Calculations on hcp Ta (P63/mmc) with RPBE yield a density of states N(E) averaged over approximately E_F ± 0.2 eV of 1.319 states/eV per atom and a mean Fermi velocity ⟨v_F⟩ of 4.688 10⁵ m/s. Calculations on Cu3Ni2Co (Pmmm, orthorhombic) (-3% axial strain in the [010] direction) with EAM (force field) yield a strain energy per atom of 3.301 meV per atom and a uniaxial stress (tension positive) of -2.953 GPa. With EAM (force field), we obtain for Al3AuCo (P3m1, trigonal) (+2% axial strain in the [0001] direction) a V/N of 17 Å³ per atom. Calculations on Sc2InC (P63/mmc) with DFT (PBEsol) yield a density of states N(E) averaged over approximately E_F ± 0.2 eV of 0.538 states/eV per atom. Calculations on Si2GeO6 (C222, orthorhombic) (under biaxial strain of +2% in the (010) plane) with DFT (PBEsol) yield an electron effective mass m* of 0.54 m_e. With DFT (PBE), we obtain for GaMoTa2 (Fm-3m, cubic) an E_f of 0.0 eV atom⁻¹. With DFT (PBEsol), we obtain for SnZnMgSe4 (I-4, tetragonal) (+2.25% shear, axes [001] and [100]) a mean nearest-neighbour distance of 2.482 Å, a shortest Sn–X distance (X in the first shell) of 2.551 Å and a longest Sn bond length in the first coordination shell of 2.560 Å. Calculations on germanium(IV) oxide (Fm-3m, cubic) with r2SCAN meta-GGA (remark: doubtful: it includes the strain energy of another functional's geometry) yield an energy relative to the P3221 phase of 651.2 meV per atom. With DFT-LDA, we obtain for MoW3S8 (R3m) (-2.25% biaxial strain in the (0001) plane, other dimensions held) a calculated smallest valence-to-conduction band gap at the same k-point of 1.413 eV. Measurements on Mo0.25W0.75S2 (alloy, P63/mmc) find a band gap of 2.27 eV (1 layer, 300 K, scanning tunnelling spectroscopy). With PET-OMat-S (machine-learned potential), we obtain for theta-Al2O3 (C2/m) (+1.6% uniaxial strain along [010]) a V/N of 10 Å³ per atom. When unstrained Al2O3 (C2/m) is measured, the volume is 9.37 Å³/atom (diffraction). With r2SCAN meta-GGA, we obtain for MnSrOTe (Cmcm, orthorhombic) a density of states N(E) averaged over approximately E_F ± 0.2 eV of 0.262 states/eV per atom, a DOS spin polarization near E_F of -15.22 % and a maximum local spin moment of 3.302 μ_B. Calculations on In3PAsSb (Imm2, orthorhombic) (under biaxial strain of +0.75% in the (100) plane) with AM05 yield a V/N of 30 Å³ per atom. With DFT (PBE), we obtain for Co4CdMgO6 (P3m1, trigonal) (under biaxial strain of +0.75% in the (0001) plane) a total magnetic moment per atom of 1.0 μ_B/atom. Calculations on Mo3WSe2Te6 (Imm2, orthorhombic) with PBE0 yield a calculated bandgap of 1.7 eV. With SevenNet-l3i5 (machine-learned potential), we obtain for ZrTi3Si4 (Pmc21) (Pmc21 order with 30% unlike pairs) an energy relative to the P21/m ordering of 4.251 meV per atom. With SevenNet-l3i5 (machine-learned potential), we obtain for SnMgP2 (P3m1, trigonal) a G_Hill of 21.35 GPa, an aggregate Young's modulus Y (VRH) of 55.95 GPa, a c11 of 75.85 GPa, a c12 of 35.99 GPa, a c13 of 28.98 GPa and a c33 of 104.6 GPa. With HSE06@PBE, we obtain for PbZr2Sr3O9 (P4/mmm, tetragonal) a calculated smallest valence-to-conduction band gap at the same k-point of 3.119 eV. Calculations on Al2CuNi (P3m1, trigonal) with DFT (PBEsol) yield a lowest ω_opt(Γ) (< 0 if imaginary) of 99.93 cm^-1. Calculations on Cd3STe2 (Cm, monoclinic) with r²SCAN+rVV10 yield a calculated bandgap of 0.7 eV. With PET-MAD-S 1.6 (machine-learned potential), we obtain for Rb2FCl (P4/mmm, tetragonal) an E_f of -2.5 eV atom⁻¹. Calculations on ordered Si0.5Ge0.5 (P63/mmc, hexagonal) with revPBE yield an E_f of 0.4 eV atom⁻¹. Calculations on InNaS2 (R-3m, rhombohedral) (+3% biaxial strain parallel to (0001), zero out-of-plane strain) with HSE06@PBE yield a calculated bandgap of 2.7 eV. Experiment gives unstrained InNaS2 (R-3m) a band gap of 2.3 eV. Calculations on TaW3S4Se4 (P3m1, trigonal) (+1.6% biaxial strain parallel to (0001), zero out-of-plane strain) with DFT-LDA yield a density of states N(E) averaged over approximately E_F ± 0.4 eV of 0.188 states/eV per atom. Calculations on MnFe3Pt2Pd2 (Pmmm) (+2.4% uniaxial strain along [100], other dimensions held) with DFT (PBEsol) yield a calculated bandgap of 0.0 eV.